{"compound": "Ba1 Ge3 O4", "space_group": "P-62c", "method": "PBEsol", "ε(0)": 13.1}
{"compound": "Mg1 S2", "space_group": "Pa-3", "method": "PBEsol", "ε(0)": 9.2}
{"compound": "Al1 F6 Ir1", "space_group": "R-3", "method": "PBEsol", "ε(0)": 4.8}
{"compound": "ordered Sn1.5SiGe0.5N4", "space_group": "Cm", "system": "5 GPa", "method": "r2SCAN", "ε(0)": 18.8}
{"compound": "Ba2 S3 Sr1", "space_group": "P-3m1", "method": "PBEsol", "ε(0)": 13.6}
{"compound": "Cs2PbZn2S4", "space_group": "C2/m", "method": "PBEsol", "ε(0)": 16.4}
{"compound": "K1 La1 Se1 Te1", "space_group": "R3m", "method": "PBEsol", "ε(0)": 12.9}
{"compound": "K1 Rb1 Te1 Zn1", "space_group": "F-43m", "method": "PBEsol", "ε(0)": 15.2}
{"compound": "In1 P1 Se1 Zn1", "space_group": "R3m", "method": "N12", "remark": "doubtful", "ε(0)": 11.7}
{"compound": "Ge2 Hf1 O8 Sn1", "space_group": "C2/m", "method": "PBEsol", "ε(0)": 16.5}
{"compound": "Ge1 Hg1 O6 Te1", "space_group": "P312", "method": "PBEsol", "remark": "doubtful", "ε(0)": 13.3}
{"compound": "Ca3NbN3", "space_group": "Cmcm", "method": "PBEsol", "remark": "doubtful", "ε(0)": 20.3}
{"compound": "BeO", "space_group": "Fm-3m", "method": "LDA", "ε(0)": 198.0, "measured": "BeO (P63mc): static permittivity = 7.35 (293 K, dielectric measurement at 2 MHz)"}
{"compound": "Mg2 Se4 Sn1", "space_group": "I-42m", "method": "SG4", "ε(0)": 8.5}
{"compound": "H-type La2Si2O7", "space_group": "P-1", "system": "-1.5% uniaxial strain along [010]", "method": "PBEsol", "ε(0)": 14.8}
{"compound": "cubic perovskite BaZrO3", "system": "(110) biaxial strain, ε = -1%", "method": "r2SCAN", "ε(0)": 50.7, "measured": "unstrained BaZrO3 (Pm-3m): static permittivity = 43 (ceramic, at 1 MHz)"}
{"compound": "KNaPo", "space_group": "P4/nmm", "method": "PBEsol", "remark": "doubtful", "ε(0)": 9.5}
{"compound": "O6 Sn1 Sr1 Ti2", "space_group": "R3", "method": "PBEsol", "ε(0)": 23.9}
{"compound": "Ca2HFBr2", "space_group": "P-4m2", "method": "PBEsol", "remark": "doubtful: it relaxed to a cell whose proportions differ from the given one's by over 8%", "ε(0)": 8.4}
{"compound": "monoclinic HfO2", "space_group": "P21/c", "system": "-0.75% biaxial strain in the (001) plane", "method": "PBEsol", "ε(0)": 17.1, "measured": "unstrained HfO2 (monoclinic, P21/c): static permittivity = 17"}
{"compound": "Be1 Ca1 H1 N1", "space_group": "P3m1", "method": "PBEsol", "ε(0)": 13.1}
{"compound": "I1 K1 O2", "space_group": "C2/c", "method": "PBEsol", "remark": "doubtful", "ε(0)": 6.0}
{"compound": "Cd6 S5 Te1", "space_group": "P31m", "method": "PBEsol", "remark": "doubtful", "ε(0)": 10.3}
{"compound": "Fr2NaLiSe2", "space_group": "P-4m2", "method": "PBEsol", "ε(0)": 11.1}